compound; space group; system; functional; remark; result; experiment
Zr2Sn; I4/mcm; neutral Zr vacancy, 24-atom cell, Zr-rich; N12; doubtful: it includes the strain energy of another functional's geometry; energy of formation 3.87 eV; -
SrGeF6; R-3m; (11-20) surface, 10.7 Å film; r2SCAN+rVV10; -; electron affinity 3.13 eV; -
Hf1 Sc5 Zn6; Cmmm; -; r2SCAN+SOC; -; mean density of states in a window of roughly ±0.4 eV centred on EF 0.738 states/eV per atom; -
orthorhombic perovskite KNbO3; -; Bi_Nb, site fraction 1/6; DFT (r2SCAN); -; "cell length a 4.068 Å; lattice parameter b 5.693 Å; c 5.696 Å; mean dopant–neighbour distance over the 6 closest atoms 2.091 Å; relative variation of the volume per atom 1.359 %"; -
Nb8 Sn1; I4/mmm; (100) surface, 9.8 Å thin film; DFT-PBEsol; -; work function φ 3.94 eV; -
Mo1 Nb11; Cmmm; (010) surface, 6.9 Å thin film; DFT (r2SCAN); -; mean density of states in a window of roughly ±0.2 eV centred on EF 1.263 states/eV per atom; -
VCl3; P-31m; -; r2SCAN+D3(BJ); -; atomic volume 22.6 A^3/atom; VCl3 (R-3): volume 22.62 Å³/atom (diffraction)
Pd7 Pt4 Rh1; P-3m1; Au_Pt (site 2 of 2), x_Au = 25%; hybrid DFT (HSE06); -; mean density of states in a window of roughly ±0.4 eV centred on EF 1.074 states/eV per atom; -
β-WB; Cmcm; (100) surface, 4.7 Å thin film; DFT (LDA); -; mean density of states in a window of roughly ±0.2 eV centred on EF 0.672 states/eV per atom; -
C2 In1 V5; Immm; -; hybrid DFT (HSE06); -; mean density of states in a window of roughly ±0.4 eV centred on EF 0.369 states/eV per atom; -
Hf3Al2; -; (100) film, about 11 Å thick, with Sn for the outermost Al; DFT-PBEsol; -; work function φ 4.01 eV; -
Ag7 Au3 Zn1; P3; neutral Va_Ag (next to 7 Ag, 2 Au and 2 Zn), 33 atoms/cell; DFT (r2SCAN); -; "average outward movement of the atoms coordinating the defect site -0.054 Å; maximum change in position of a host atom 0.095 Å"; -
tetragonal PtS; -; neutral Pt_i, biaxially strained by +1.5% in the (001) plane, cell of 32 atoms; optB88-vdW; -; "theoretical largest gap near EF 0.322 eV; theoretical HOMO-LUMO gap 0.322 eV"; PtS (tetragonal, B17, P42/mmc): band gap 0.64 eV (polycrystal, thermal gap, p-type)
Mo3 Ni2 O8; P63mc; H_O (next to 2 Mo and 2 Ni), site fraction 1/16; PBEsol+SOC; doubtful: the cells may differ in a second way, such as a distortion that only some of them made, so their differences needn't come from the stated change; "largest local magnetic moment (spin contribution) 1.467 μB; largest magnitude of the atomic orbital moment μL 0.254 μB"; -
TaNb3Mn2In2; I4/mmm; -; MACE-MPA-0 (machine-learned potential); -; "transverse sound velocity vt of the polycrystalline aggregate 1.832 km s⁻¹; Debye temperature ΘD from the average sound velocity 238.1 K"; -
ordered Sn0.5GeSi1.5N4; R-3m; O_N (next to 1 Ge and 3 Si), site fraction 1/16; N12-SX; -; "theoretical largest gap near EF 0.844 eV; theoretical HOMO-LUMO gap 0.725 eV; net spin magnetic moment per cell 0.999 μB; largest local magnetic moment (spin contribution) 0.371 μB"; -
Fe1 O4 Se1; Pmn21; -; DFT-PBEsol; not the ground state; magnetic moment per atom 0.67 Bohr magnetons per atom; -
Se2 Te1; R-3m; free-standing 2D crystal, 5-layer; HSE06+D3; -; "average nearest-neighbor distance ⟨dNN⟩ 2.789 Å; thickness between the outermost atoms 28.87 Å; mean layer spacing 6.399 Å"; -
Al5 As5 In1 P1; R3; -; DFT-PBEsol; doubtful; electron effective mass m* 0.31 m_e; -
Co1 Ti1; Pm-3m; vanadium on the Ti site, site fraction 1/16; DFT (r2SCAN); -; "mean density of states in a window of roughly ±0.4 eV centred on EF 0.600 states/eV per atom; spin polarization P close to the Fermi level 63.86 %; net spin magnetic moment per cell 15.45 μB; largest local magnetic moment (spin contribution) 1.393 μB"; -
Mg3CdSn2O8; Imm2; N substituting for O (next to 1 Cd, 2 Mg and 1 Sn), 1 in 16; DFT-PBEsol; -; theoretical HOMO-LUMO gap 0.000 eV; -
Co1 Ge4 Ir2; C2/m; -; SevenNet-l3i5 (machine-learned potential); -; lowest ω_opt(Γ) (< 0 if imaginary) 83.34 cm⁻¹; -
Al5 Ir6 Zr1; Cmmm; (010) surface, 18.8 Å thin film; DFT (r2SCAN); -; surface formation energy 2.35 J m⁻²; -
ordered CuAl0.5Ga0.5SeTe; C2; -; GW (G₀W₀@r2SCAN); -; theoretical bandgap 1.20 eV; -
Bi2 P1 Y3; P-3m1; -; PET-OMAD-S (machine-learned potential); -; atomic volume 27.2 A^3/atom; -
Mo2 Nb1 Se1 Te7 Ti1; Pm; -; optB88-vdW; -; theoretical bandgap 0.00 eV; -
Nb3Rh; Pm-3n; -; hybrid DFT (HSE06); -; theoretical bandgap 0.00 eV; band gap 0 eV (a metal, no gap)
Ti6TaCo5; Immm; neutral Ti vacancy (next to 7 Co, 1 Ta and 6 Ti), 24-atom cell, from the pure elements; SOGGA; doubtful: it includes the strain energy of another functional's geometry; energy of formation 3.04 eV; -
Pd3 S1; Cmcm; -; r2SCAN+SOC; doubtful: it includes the strain energy of another functional's geometry; formation energy -0.28 eV/atom; -
Ag1 Bi1 Yb1; P63mc; Pb_Bi, site fraction 1/12; r2SCAN+rVV10; -; substitution energy E_sub 0.13 eV; -
ScAu2Zn2Ga; P-3m1; (11-20) surface, 6.7 Å film; hybrid DFT (HSE06); -; mean density of states in a window of roughly ±0.2 eV centred on EF 0.319 states/eV per atom; -
ordered Cd0.625Zn0.375S0.75Te0.25; R3m; neutral Va_Te (site 1 of 2), 48-site supercell, all Δμ = 0 relative to the elemental phases; DFT (r2SCAN); -; energy of formation 0.89 eV; -